Calculated properties

ZnSnO$_{2}$ (space group Imma) | PBEsol | calculated E$_{g}$ (direct): 1.632 eV
6R-PbI$_{2}$ | GW (G0W0@PBEsol) | calculated E$_{g}$ (direct): 3.093 eV; vs observed: PbI2 (P-3m1): band gap = 2.4 eV
ordered AlP$_{0.5}$As$_{0.5}$ (space group R3m), (0001)-plane biaxial strain: -1% | PBE | calculated E$_{g}$ (direct): 2.205 eV
PbHfS$_{3}$ (space group Pnma), -0.5% [010] uniaxial strain | PBEsol | calculated E$_{g}$ (direct): 1.121 eV
ordered MoS$_{1.5}$Se$_{0.5}$ (space group P$\bar{3}$m1), (0001)-plane biaxial strain: +1% | LDA | calculated E$_{g}$ (direct): 1.464 eV
SnSi7Ge8 (space group Cm), -1.2% biaxial strain in the (100) plane | r2SCAN | calculated E$_{g}$ (direct): 0.690 eV
Na$_{2}$ZnSe$_{2}$ (space group P2$_{1}$/c), at the lattice parameters of Na$_{2}$ZnS$_{2}$ | HSE06@PBE | calculated E$_{g}$ (direct): 2.869 eV; vs observed: unstrained Na2ZnSe2 (Ibam): band gap = 2.9 eV (powder, diffuse reflectance)
AlB5P6 (space group P-62m), at 2 GPa | HSE06@PBE | calculated E$_{g}$ (direct): 0.903 eV
SnC$_{7}$ (space group P$\bar{4}$3m) | GW (G0W0@PBEsol) | calculated E$_{g}$ (direct): 2.387 eV
BeZnSTe (space group Cm), (001)-plane biaxial strain: +1.6% | SCAN | calculated E$_{g}$ (direct): 2.204 eV
ZrSn$_{4}$S$_{8}$Se$_{2}$ (space group P3m1), ε$_{biax}$ = +1.5% in the (0001) plane, all other strains zero | r2SCAN+rVV10 | calculated E$_{g}$ (direct): 1.428 eV
ordered AlTe$_{0.25}$Se$_{0.5}$S$_{0.25}$ (space group P3m1), shear strain of +0.75% between the [1$\bar{1}$00] and [11$\bar{2}$0] directions | HSE06 | calculated E$_{g}$ (direct): 2.105 eV
ordered Hf$_{0.25}$Zr$_{0.5}$Ti$_{0.25}$O$_{2}$ (space group Cm) | LDA | calculated E$_{g}$ (direct): 2.974 eV
Ge$_{2}$BiGaS$_{5}$ (space group P3m1), P = 1.5 GPa | HSE06 | calculated E$_{g}$ (direct): 0.853 eV
langasite-type Ba$_{3}$Ga$_{3}$Si$_{2}$NbO$_{14}$ | HSE06@PBE | calculated E$_{g}$ (direct): 5.690 eV
Cs$_{2}$HF (space group R$\bar{3}$m), +2.4% [0001] uniaxial strain, lateral dimensions fixed | WC | calculated E$_{g}$ (direct): 3.320 eV